Simulation summary

formula; space group; system; functional; remark; result; experiment
In5P3As2; R3m; -; HSE; -; computed bandgap 0.88 eV; In5P3As2 (alloy, F-43m): band gap 0.93 eV (film, 4 K, photoluminescence)
SrMg2TeO6; R-3; 7.5 GPa; r²SCAN; without LO-TO splitting; highest optical phonon frequency at Γ 795 cm⁻¹; -
NiCu2Sn; P4/mmm; -; vdW-DF-C09; -; computed bandgap 0.00 eV; -
antiperovskite Mg3NBi; -; -; GGA-PBEsol; -; effective mass of electrons 0.20 m_0; -
BaCa2MgO; P4/mmm; -; GGA-PBEsol; -; lowest optical phonon frequency at Γ (imaginary shown as negative) 85.74 cm⁻¹; -
FePd3; P4/mmm; -; GGA-PBEsol; -; net magnetic moment μ 0.00 μB per atom; FePd3 (phase not stated): saturation moment per atom 1.09 μB (atomically ordered, extrapolated to 0 K and infinite field, magnetic induction)
Ti2Pt2GePb; R3m; -; B3LYP; -; computed bandgap 1.60 eV; -
GaAlN2; P-4m2; +1.6% biaxial strain in the (001) plane; r²SCAN; -; volume 11.1 Å³ per atom; -
Zr2V2CN3; Pm; -; r²SCAN; -; computed bandgap 0.00 eV; -
rock-salt SnSe; Fm-3m; -; optB88-vdW; -; volume 28.6 Å³ per atom; volume 27.27 Å³/atom (diffraction)
Mg8SeSTe6; Pm; -; r²SCAN; -; volume 31.2 Å³ per atom; -
In3B2NP4; R3m; -; GGA-PBEsol; -; formation enthalpy 0.13 eV per atom; -
GaPbS; R-3m; -; rev-vdW-DF2; without LO-TO splitting; highest optical phonon frequency at Γ 328 cm⁻¹; -
InGa4AlNP5; Cm; -; r²SCAN; -; volume 19.4 Å³ per atom; -
CuAgHgSiTe4; I-4; -; GGA-PBEsol; -; bulk elastic modulus 52 GPa; -
TiWSi2O8; Imm2; -; HISS; -; volume 9.2 Å³ per atom; -
In2GaPSb2; P3m1; -; MACE-MPA-0 (machine-learned potential); without LO-TO splitting; highest optical phonon frequency at Γ 311 cm⁻¹; -
Zr4AgCu; P4/mmm; -; r²SCAN; -; volume 20.3 Å³ per atom; -
Ge2S3Se; Pm; in the unit cell of Hf2S3Se; rVV10; -; lowest optical phonon frequency at Γ (imaginary shown as negative) 71.40 cm⁻¹; -
WP2; C2/m; +5.4% shear strain between [100] and [010]; GGA-PBEsol; -; ρ(300 K) 47.7 uOhm cm; -
MgK2ZnH5F; I4mm; -; LDA; -; formation enthalpy -0.85 eV per atom; -
PtCu2In; I-4m2; -; SevenNet-0 (machine-learned potential); -; volume 15.0 Å³ per atom; -
TiRu2In; Fm-3m; -; GGA-PBEsol; -; formation enthalpy -0.34 eV per atom; -
hexagonal InGaO3; P63/mmc; ε_biax = -0.8% in the (11-20) plane; r²SCAN; without LO-TO splitting; highest optical phonon frequency at Γ 689 cm⁻¹; -